Calculated properties

GGA-PBEsol run on zircon-type LuCrO₄, spins alternating (001) planes finished: atomic volume = 12.5 A^3/atom; vs experiment: LuCrO4 (I41/amd): volume 12.71 Å³/atom (diffraction)
DFT-LDA run on NbPt₂ intermetallic (space group Fd3̄m), on the lattice of NbNi2 finished: computed bandgap energy = 0.00 eV